DFT results

1. Cr3WTi2C6 in C2/m, -4.5% uniaxial strain along [010], other dimensions held: PBEsol electronic density of states near the Fermi level (within about 0.4 eV) 0.696 states/eV per atom, maximum atom-resolved spin moment 0.002 Bohr magnetons, E_strain 34.13 meV/atom, uniaxial tensile stress (negative in compression) -28.82 GPa
2. tetragonal Zn₃Lu₄Ga in P4/mmm: PBEsol ΔH_f -0.4 eV/atom
3. orthorhombic Ta₆VFe in Cmmm: PBEsol total magnetic moment per atom 0.0 μ_B/atom
4. triclinic C₁₁H₁₇NO₃ in P1: rVV10 (remark: doubtful: the cell isn't fully relaxed) volume per atom 8 A^3/atom [lab value: volume 8.79 Å³/atom (150 K, diffraction)]
5. trigonal TlPbSbBr₆ in P312: HSE12s computed lowest direct band-gap energy E_dir 2.872 eV, directional harmonic mean hole mass ⟨1/m_h*⟩⁻¹ 0.702 m_0
6. orthorhombic Ti₂WAl₃ in Cmmm: r²SCAN electronic density of states near the Fermi level (within about 0.2 eV) 0.652 states/eV per atom
7. C14H8Te2 in P21/c: rVV10 (remark: doubtful: two programs disagree under rVV10) directional harmonic mean hole mass ⟨1/m_h*⟩⁻¹ 1.732 m_0
8. trigonal ordered Sn₀.₅Si₀.₅O₂ in P312, ordered P312 structure with 12% unlike-atom pairs: PBEsol ΔH_f -2.1 eV/atom
9. rhombohedral Li₃TaSSe₃ in R3m: LDA ΔH_f -1.0 eV/atom
10. CaLaFe4Si4 in P4/mmm: PBEsol+SOC electronic density of states near the Fermi level (within about 0.2 eV) 0.766 states/eV per atom
11. La2OS2 in P4/nmm: r2SCAN+D3(BJ) volume per atom 24 A^3/atom
12. cubic YPd in Pm3̄m: PBEsol ΔH_f -0.9 eV/atom [lab value: YPd (phase not stated): formation enthalpy -190 kJ/mol (298 K, high temperature calorimetry)]